SevenNet-l3i5 (machine-learned potential) gives ScGaN2 in P3m1 a cell volume per atom of 13.2 A^3/atom.
PBEsol predicts that Hf3NbN4 in Cmmm has a cell volume per atom of 11.2 A^3/atom.
PBEsol predicts that LiAgFeTe2 in C2/m (at 6 GPa) (remark: not the ground state) has a cell volume per atom of 21.9 A^3/atom.
SevenNet-0 (machine-learned potential) gives ScCu₂InO₄ in C2/m, no. 12 a cell volume per atom of 13.7 A^3/atom.
PET-OMat-S+D3(BJ) (machine-learned potential) gives MgZn2O3 in P3m1 (-1.5% biaxial strain in the (10-10) plane) a cell volume per atom of 11.9 A^3/atom.
PBE predicts that orthorhombic RuB₂ (uniaxially strained by -2.4% along [100]) has a cell volume per atom of 8.9 A^3/atom. When unstrained RuB2 (Pmmn) is measured, the volume is 8.97 Å³/atom (diffraction).
PBE+D4 gives AgZn₃ in P6̄m2, no. 187 a cell volume per atom of 15.0 A^3/atom.
PET-OMat-S (machine-learned potential) gives Ga5AlP6 in Cm a cell volume per atom of 20.9 A^3/atom.